Calculated properties

compound, space group, system, functional, remark, highest phonon wavenumber at q = 0 (without LO–TO splitting) [cm^-1], measured
monoclinic Fr2Ga2As2O, C2/m, -, PET-MAD-S 1.6 (machine-learned potential), without LO-TO splitting, 635, -
MoPt2Ag, P4/mmm, -, r²SCAN, without LO-TO splitting, 232, -
orthorhombic Pt4AgTiCu4, Pmmm, -4.5% biaxial strain in the (100) plane, EAM (force field), doubtful: it relaxed to a cell whose proportions differ from the given one's by over 8%; without LO-TO splitting, 290, -
hexagonal SiGe, P-6m2, -, GGA-PBEsol, without LO-TO splitting, 477, "Si0.5Ge0.5 (diamond-type random alloy, Fd-3m): highest zone-centre phonon 490 cm⁻¹ (film, 300 K, Raman scattering)"
Cu3Au-type Pt3Cd, -, on the lattice of Pt3In, LDA, without LO-TO splitting, 192, -
ScAlN2, P4/mmm, +2.4% biaxial strain in the (001) plane, GGA-PBEsol, without LO-TO splitting, 648, -
tetragonal Ta2W2Mo, I4mm, +1% uniaxial strain along [100], r²SCAN, without LO-TO splitting, 248, -
monoclinic Ba2Ag2S2Se, C2/m, -, r²SCAN, without LO-TO splitting, 231, -
Na2TlAsSe4, I-42m, -, GGA-PBEsol, without LO-TO splitting, 280, -
monoclinic TlHfS2Cl, P2_1/m, -, PET-OMAD-S (machine-learned potential), without LO-TO splitting, 323, -
BaCa2Mg, P4/mmm, -, GGA-PBEsol, without LO-TO splitting, 188, -
tetragonal Cs2TlVSe4, I-42m, -, GGA-PBEsol, without LO-TO splitting, 381, -
monoclinic RbAlTe2, C2/c, on the lattice of CsAlTe2, r²SCAN+D3(BJ), without LO-TO splitting, 357, -
trigonal SrAg2S2, P-3m1, -, GGA-PBEsol, without LO-TO splitting, 259, -
CuSnAsTe, R3m, -, r²SCAN, without LO-TO splitting, 220, -
monoclinic CuBOSe, Cc, at 1.5 GPa, GGA-PBEsol, without LO-TO splitting, 1140, -